First-principles data

tetragonal Ta2Ru3IrAl2 (P4mm) / DFT (r2SCAN) / average volume per atom: 14.6 Å³/atom
orthorhombic Rh3Ni2Pt2 (Cmcm) / DFT-PBEsol / average volume per atom: 13.2 Å³/atom
monoclinic La6Co2N (C2/m) / DFT-PBEsol / average volume per atom: 27.5 Å³/atom
monoclinic Al5GaTe6 (Cm) / r²SCAN+rVV10 / average volume per atom: 31.2 Å³/atom
monoclinic Pd8Sn3 (C2/m) / hybrid DFT (HSE06) / average volume per atom: 16.2 Å³/atom
monoclinic SrTeH6 (C2/m) / DFT (r2SCAN) / average volume per atom: 20.8 Å³/atom
V6CrOs4Ru (Imm2) / hybrid DFT (HSE06) / average volume per atom: 13.1 Å³/atom
orthorhombic RuWO5 (Pmma) / DFT (r2SCAN) / average volume per atom: 12.9 Å³/atom
monoclinic HfPt3Se8 (C2/m) / rVV10 / average volume per atom: 23.6 Å³/atom
tetragonal Ga2GeTe (I-42d) / DFT (r2SCAN) / average volume per atom: 26.5 Å³/atom
tetragonal CaAuBi2 (P4/nmm) / DFT-PBEsol / average volume per atom: 25.9 Å³/atom
SrPdP (P213) / DFT-PBEsol / average volume per atom: 21.5 Å³/atom
ScPtGa (Pnma) / DFT (r2SCAN) / average volume per atom: 17.2 Å³/atom
orthorhombic BaMg2AgSi (Fmm2) / MS-PBEl / average volume per atom: 25.5 Å³/atom
hexagonal Hf3Co2Cu3 (P-62m) / PET-OMat-S (machine-learned potential) / average volume per atom: 15.4 Å³/atom
rhombohedral ScCu4P2 (R-3m) / r²SCAN+rVV10 / average volume per atom: 13.2 Å³/atom
orthorhombic Hf2NiC (Cmcm) / MACE-MPA-0 (machine-learned potential) / average volume per atom: 14.4 Å³/atom
cubic DyCd (Pm-3m) / MACE-MPA-0 (machine-learned potential) / average volume per atom: 26.3 Å³/atom
orthorhombic Ti3Ir2CuGaAl2 (Amm2) / DFT-PBEsol / average volume per atom: 14.6 Å³/atom
CoSb2O6 (P-31m) / DFT-PBEsol (remark: not the ground state) / average volume per atom: 11.5 Å³/atom; vs lab value: CoSb2O6 (P42/mnm): volume 11.14 Å³/atom (diffraction)
ε-Ni3N / DFT (r2SCAN) / average volume per atom: 9.6 Å³/atom
3R-NbS2 (R3m) / optPBE-vdW / average volume per atom: 20.3 Å³/atom
tetragonal LiAgMoO4 (I-4) / DFT-PBEsol / average volume per atom: 15.4 Å³/atom
tetragonal SrCa2Au3 (P4/mmm) / DFT (r2SCAN) / average volume per atom: 24.7 Å³/atom
RhCu4Al5 (P4/m) / MACE-MPA-0 (machine-learned potential) / average volume per atom: 13.2 Å³/atom
tetragonal Sc5PdNi4 (P4/mmm) / DFT (r2SCAN) / average volume per atom: 16.0 Å³/atom
orthorhombic WPt2Cu (Cmmm) / DFT-PBEsol / average volume per atom: 14.2 Å³/atom
CsK2Br3 (P-3m1) / DFT (r2SCAN) / average volume per atom: 40.0 Å³/atom
monoclinic Rb4Cu3AuO8 (Cm) / DFT-PBEsol (remark: doubtful: it relaxed to a cell whose proportions differ from the given one's by over 8%) / average volume per atom: 19.8 Å³/atom
IrPdPtAgO6 (R3) / HISS+SOC / average volume per atom: 11.2 Å³/atom
monoclinic PtPdV6Ge4 (Pm) / DFT-PBEsol / average volume per atom: 13.8 Å³/atom
orthorhombic Sr3GeO (Imma) / DFT (LDA) / average volume per atom: 24.1 Å³/atom; vs lab value: Sr3GeO (Pnma): volume 25.73 Å³/atom (diffraction)